Simulation summary

When La2InTe (P4/mmm) is calculated with HSE06 hybrid DFT, the density of states within about 0.2 eV of the Fermi level is 0.720 states/eV per atom, the mean Fermi velocity is 3.697 10⁵ m/s, the elastic constant C11 is 63.28 GPa, the elastic constant C12 is 72.49 GPa, the elastic constant C13 is 12.34 GPa and the elastic constant C33 is 123.3 GPa.
We ran HSE06+BSE on KNa2CuO2 (I4mm) and found that its binding energy of the lowest direct exciton is 1.681 eV.
When LiHgBr3 (C2/m) is calculated with DD-r2SCANH, the calculated band gap is 4.06 eV.
We ran r2SCAN+rVV10 on NbCrCo (Imma) (external pressure of 3 GPa) and found that its volume is 12.8 Å³ per atom.
We ran GGA-PBEsol on Ba3SrCl4Br4 (I4mm) (remark: doubtful) and found that its electron effective mass is 0.74 electron masses.
When Nb2MoAu (Fm-3m) is calculated with HSE06 hybrid DFT, the density of states within about 0.2 eV of the Fermi level is 0.761 states/eV per atom and the mean Fermi velocity is 4.015 10⁵ m/s.
When TiTaN2 (Pmmn) is calculated with r2SCAN+rVV10, the density of states within about 0.2 eV of the Fermi level is 0.376 states/eV per atom.
When MgCdSSe (P3m1) (external pressure of 3 GPa) is calculated with WC, the volume is 24.2 Å³ per atom.
We ran HSE06 hybrid DFT on Zn6SeSTe4 (I222) (-0.8% biaxial strain in the (010) plane) and found that its calculated band gap is 1.21 eV.
We ran mBEEF on Lu2CS (P63/mmc) (lattice fixed to that of Sc2CS) and found that its calculated band gap is 0.00 eV.
When Ba2SrO3 (Immm) (-1.5% uniaxial strain along [010]) is calculated with GGA-PBEsol, the lowest optical phonon at the zone centre (negative if imaginary) is 60.74 cm⁻¹, the mean electronic relative permittivity is 4.194 and the long-wavelength refractive index (mean over directions) is 2.048.
When CdHg3ZnS5 (Imm2) (external pressure of 2 GPa) is calculated with Stillinger-Weber (force field), the lowest optical phonon at the zone centre (negative if imaginary) is 44.84 cm⁻¹.
We ran SevenNet-0 (machine-learned potential) on Zr3TeSe2 (R32) and found that its transverse speed of sound in a polycrystal is 2.382 km/s and its elastic Debye temperature is 284.5 K.
We ran SCAN+rVV10 on AlBN2 (Cm) ((010) biaxial strain, ε = +1%) and found that its energy relative to the unstrained cell is 2.531 meV/atom and its mean in-plane stress, positive in tension is 5.231 GPa.
When La3H3I2ClBr3 (Cm) is calculated with PET-OMat-S+D3(BJ) (machine-learned potential), the volume is 26.3 Å³ per atom.
When Mn2FeAl (P4/mmm) is calculated with PBEsol+SOC, the density of states within about 0.4 eV of the Fermi level is 0.930 states/eV per atom, the largest spin moment on one atom is 1.821 μB and the largest orbital moment on one atom, in size is 0.037 μB.
We ran WC on FeSi-type RuGe (uniaxially strained by -3% along [001]) and found that its lowest optical phonon at the zone centre (negative if imaginary) is 109.7 cm⁻¹.
We ran GGA-PBEsol on SnGeSe4 (P-42c) and found that its lattice constant a is 5.837 Å, its lattice constant c is 9.933 Å, its density is 4.977 g/cm³ and its mean distance to the nearest neighbour is 2.405 Å.
When lithium zinc phosphate (I-4) is calculated with MACE-MPA-0 (machine-learned potential), the shear modulus (Hill average) is 29.65 GPa, the Young's modulus (Hill average) is 76.81 GPa, the elastic constant C11 is 94.54 GPa, the elastic constant C12 is 38.73 GPa, the elastic constant C13 is 53.05 GPa and the elastic constant C33 is 84.00 GPa.
We ran r2SCAN meta-GGA on LaCO (C2/m) and found that its volume is 17.3 Å³ per atom.
When SnO2 (P42/mnm) is measured, the band gap is 3.6 eV (n-type). We ran HSE06 hybrid DFT on rutile stannic oxide ((100) biaxial strain, ε = +1%) and found that its calculated band gap is 2.68 eV.
When Fe8Al (I4/mmm) is calculated with PBEsol+SOC, the magnetic moment is 1.98 μB per atom.
In experiments on WIr3 (P63/mmc), the volume is 14.35 Å³/atom (diffraction). We ran vdW-DF3-opt2 on D019 WIr3 and found that its volume is 14.5 Å³ per atom.
When SrAg2Cu (R3m) is calculated with r2SCAN meta-GGA, the density of states within about 0.2 eV of the Fermi level is 0.367 states/eV per atom, the mean Fermi velocity is 7.562 10⁵ m/s, the Drude plasma energy (mean over directions) is 5.316 eV, the Drude plasma energy (in the basal plane) is 5.897 eV, the Drude plasma energy (along c) is 3.900 eV and the resistivity times mean free path, ρλ (mean over directions) is 15.13 10⁻¹⁶ Ω m².